Simulation summary

## BaBiAs (No. 11), on the lattice of BaSbAs
HSE06 results
remark: doubtful
electronic DOS in a window of about ±0.2 eV centered on the Fermi energy: 0.283 states/eV per atom

## Cu2ZnGa2Se5 (No. 8)
r2SCAN results
atomic volume: 22.0 Å3/atom

## HfTiZnIn (No. 99)
PBEsol results
theoretical band gap: 0.00 eV

## BaSb2Al2O7 (No. 155)
TPSSh results
theoretical lowest direct band-gap energy E_dir: 4.420 eV

## CsIrS2 (No. 160)
r2SCAN results
hole eff. mass (directional harmonic avg.): 0.935 m0

## ordered Cs1.5Rb0.5Te (No. 115)
PET-OMat-S (machine-learned potential) results
remark: without LO-TO splitting
highest optical phonon frequency at Γ: 74 cm^-1

## NaAu3ZrSe4 (No. 215)
PET-OMat-S+D3(BJ) (machine-learned potential) results
atomic volume: 26.2 Å3/atom

## SrCuIn2Ge (No. 107)
r2SCAN results
ρ: 6.562 g/cm³
average nearest-neighbour interatomic distance: 2.693 Å
unit-cell parameter a: 4.473 Å
cell parameter along the c axis: 11.47 Å
average distance from the Cu site to its 5 nearest neighbors: 2.618 Å

## HfPt4Se9Te (No. 156)
PET-MAD-S 1.6 (machine-learned potential) results
remark: doubtful: it includes the strain energy of another functional's geometry
E_f: -0.62 eV/atom

## ordered In0.5Ga0.25Al0.25Sb (No. 121)
PBEsol results
shear modulus (VRH average): 24.48 GPa
E_VRH: 62.58 GPa
elastic tensor component C11: 69.58 GPa
elastic tensor component C12: 35.84 GPa
elastic tensor component C13: 35.79 GPa
elastic tensor component C33: 69.13 GPa

## NbRuPtCu (No. 47)
vdW-DF2 results
E_f: -0.31 eV/atom

## ZnCd4S4Te (I-4)
r2SCAN results
lowest zone-center optical phonon frequency (negative if imaginary): 51.26 cm^-1

## ordered KNa0.5Li0.5ZnSe2 (No. 21)
vdW-DF2 results
theoretical band gap: 1.08 eV

## Ni3Ag2Bi (P-6m2)
PBEsol results
atomic volume: 16.5 Å3/atom

## Ta4W2Mo3 (No. 164)
PBEsol results
lowest zone-center optical phonon frequency (negative if imaginary): 101.7 cm^-1
ab-plane electron-phonon resistivity at 300 K: 4.815 μΩ-cm
phonon resistivity ρph parallel to c at T = 300 K: 6.228 μΩ-cm
λe-ph: 0.234
electron MFP at 300 K: 17.05 nm

## Rh2Pd3 (No. 139)
PBEsol results
electronic DOS in a window of about ±0.2 eV centered on the Fermi energy: 1.830 states/eV per atom
shear modulus (VRH average): 94.22 GPa
E_VRH: 249.6 GPa
elastic tensor component C11: 373.3 GPa
elastic tensor component C12: 141.8 GPa
elastic tensor component C13: 198.8 GPa

## IrSiSe (P21/c), on the lattice of IrSiTe
r2SCAN results
average nearest-neighbour interatomic distance: 2.457 Å
average distance from the Se site to its 4 nearest neighbors: 2.666 Å

## YZrZn2 (No. 38)
HSE06 results
atomic volume: 21.2 Å3/atom

## Sr4HfPbO8 (P2/m), +4.5% shear strain between [001] and [010]
PBEsol results
remark: without LO-TO splitting
highest optical phonon frequency at Γ: 618 cm^-1

## ScAgSe2 (No. 113)
vdW-DF-C09 results
hole eff. mass (directional harmonic avg.): 0.489 m0

## KH2I (No. 11)
DD-r2SCANH results
theoretical lowest direct band-gap energy E_dir: 7.445 eV

## Mn2CoSn (No. 216), +1% biaxial strain in the (111) plane
r2SCAN results
unit-cell parameter a: 6.232 Å
ρ: 7.893 g/cm³
average nearest-neighbour interatomic distance: 2.657 Å
distance from tin to the closest atom in its first coordination shell: 2.674 Å
longest Sn–X distance (X = first-shell neighbor): 2.707 Å
strain component in the direction normal to (111): -0.659 %
measured: unstrained Mn2CoSn (F-43m): a = 6.059 Å (polycrystal, powder XRD)

## 2H-silicon carbide, +0.8% biaxial strain in the (11-20) plane
r2SCAN-L results
E_strained − E_unstrained: 2.117 meV/atom
average of the two in-plane principal stresses (tension taken as positive): 4.396 GPa

## PbSnSe2 (P4/mmm)
r2SCAN results
remark: without LO-TO splitting
highest optical phonon frequency at Γ: 89 cm^-1